First-principles data

With optB88-vdW, we obtain for hexagonal BN (space group P-6m2, no. 187) (ε_biax = +3% in the (0001) plane, all other strains zero) (remark: without LO-TO splitting) a maximum zone-center phonon frequency (no LO-TO splitting) of 1215 cm-1. In the lab, unstrained BN (hexagonal, AA' stacking, P63/mmc) shows a highest zone-centre phonon of 1367 cm⁻¹ (infrared spectroscopy).

With optB88-vdW, we obtain for a sheet of GeSb2SeTe3 (+2% biaxial strain in its plane) a calculated band gap E_g of 0.4 eV.

With PBEsol, we obtain for rhombohedral ordered In0.2Al0.8Sb (space group R3m, no. 160) a harmonic average of the effective mass of holes over crystal directions of 0.158 m_e.

Calculations on SnGe6Pb (space group Pm) (+2% biaxial strain in the (100) plane, other dimensions held) with r2SCAN (remark: doubtful) yield a mean density of states in a window of roughly ±0.2 eV centred on E_F of 0.089 states/eV per atom.